## GaAlNP [P3m1, No. 156], neutral phosphorus vacancy, 36-atom cell
DFT (PBEsol) results
mean outward shift of the defect site's first shell of neighbours: -0.135 Å
largest shift of a host atom: 0.305 Å

## Cd$_2$H$_3$F [Pn$\bar{3}$m, No. 224]
r2SCAN meta-GGA results
remark: doubtful: the cell and its end members may not have kept one structure
energy of mixing from CdF2 and CdH2 in the Fm-3m structure: -17.02 meV/atom

## ordered BiSbSe$_{1.5}$Te$_{1.5}$ [Pm, No. 6]
PET-OMat-S+D3(BJ) (machine-learned potential) results
shear modulus (Hill average): 17.88 GPa
Young's modulus (Hill average): 45.60 GPa
Poisson's ratio (Hill average): 0.275

## Pd5AuAl9 [C2/m], close pair
MS2 results
density of states within about 0.4 eV of the Fermi level: 0.222 states/eV per atom

## η-AuSn$_4$ [Ccce, No. 68]
DFT (PBE) results
formation energy: -0.1 eV per atom
experimental value: AuSn4 (η, Aea2): formation enthalpy = -0.0802 eV/atom (273 K)

## ordered Zr$_{0.5}$Ti$_{0.5}$N [Cmmm, No. 65]
WC results
density of states within about 0.4 eV of the Fermi level: 0.394 states/eV per atom

## W$_2$Mo$_5$ [C2/m, No. 12]
EAM (force field) results
volume: 16 Å³ per atom

## A-type lutetia [P$\bar{3}$m1, No. 164], under -1.5% of biaxial strain in the (0001) plane
PBE0 results
calculated widest gap near the Fermi level: 6.406 eV
calculated gap between filled and empty levels: 6.406 eV
experimental value: unstrained Lu2O3 (cubic, Ia-3): band gap = 5.8 eV

## Te$_2$Se [C2, No. 5]
r2SCAN+rVV10+SOC results
remark: doubtful: it includes the strain energy of another functional's geometry
energy of mixing from Te and Se in the P3121 structure: -18.06 meV/atom

## LuIn2GaO6 [R3], neutral In-on-Ga antisite, 40-atom cell
DFT (PBE) results
mean outward shift of the defect site's first shell of neighbours: 0.120 Å
largest shift of a host atom: 0.148 Å

## TlAlPAs(11$\bar{2}$0) slab [P3m1, No. 156], 8.2 Å film
WC results
calculated band gap: 1.0 eV

## Zr$_4$S$_5$O$_3$ [Pm, No. 6]
optB86b-vdW results
calculated band gap: 0.8 eV

## ordered In$_{0.5}$Ga$_{0.5}$S [R3m, No. 160]
PET-OMat-S+D3(BJ) (machine-learned potential) results
shear modulus (Hill average): 18.73 GPa
Young's modulus (Hill average): 46.85 GPa
elastic constant C11: 87.93 GPa
elastic constant C12: 23.82 GPa
elastic constant C13: 10.58 GPa
elastic constant C33: 40.61 GPa

## rutile hafnia(001) slab [P4$_2$/mnm, No. 136], 4.8 Å film
DFT-LDA results
electron affinity: 2.7 eV
experimental value: HfO2 (phase not stated): electron affinity = 2.7 eV

## rock-salt zirconium monocarbide [Fm$\bar{3}$m, No. 225]
DFT (PBE) results
volume: 13 Å³ per atom
experimental value: volume = 12.98 Å³/atom (298 K, diffraction)

## YScN$_2$(110) slab [P4/mmm, No. 123], 7.1 Å film
WC results
remark: doubtful: the gap is so narrow that the bands may be crossed or inverted
calculated band gap: 0.1 eV

## ordered AlP$_{0.5}$As$_{0.5}$ [P3m1, No. 156], zinc incorporated on the aluminum sublattice (site 3 of 6), 1 in 24
DFT (PBEsol) results
remark: doubtful: the moment doesn't fit the electron count, so bands are partly filled on this k-mesh
net spin moment of the cell: 0.555 μB
largest spin moment on one atom: 0.056 μB

## TiSiC2 [P63mc], (11-20) surface, 7.9 Å film
DFT (PBEsol) results
calculated smallest direct gap: 0.926 eV

## ordered In$_{0.5}$Ga$_{0.5}$Se [P$\bar{6}$m2, No. 187], mercury incorporated on the indium sublattice, 1 in 8
PBE+D3(BJ) results
lattice constant a: 3.903 Å
lattice constant c: 16.13 Å
mean distance from the doped site to its 4 nearest neighbours: 2.700 Å
change in volume per atom: -1.360 %

## NbO$_2$ (niobium dioxide) [C2/m, No. 12], (100) slab, 12.2 Å film
DFT (PBEsol) results
surface energy: 1.4 J/m²

## PdPtGeSi [Pmn2$_1$, No. 31]
DFT (PBE) results
density of states within about 0.4 eV of the Fermi level: 0.258 states/eV per atom

## WMo2C3 [P-6m2], neutral N interstitial, 24-atom cell, from the pure elements
DFT (PBE) results
remark: doubtful: it includes the strain energy of another functional's geometry
formation energy: 4.4 eV

## MgCd$_2$Zn$_3$S$_3$Se$_3$ [P31m, No. 157]
r2SCAN+rVV10 results
bulk modulus: 62 GPa

## AgRh [P4/mmm, No. 123]
DFT (PBEsol) results
density: 11.55 g/cm³
mean distance to the nearest neighbour: 2.692 Å
mean distance from Rh to its 12 nearest neighbours: 2.782 Å
mean distance from Ag to its 12 nearest neighbours: 2.782 Å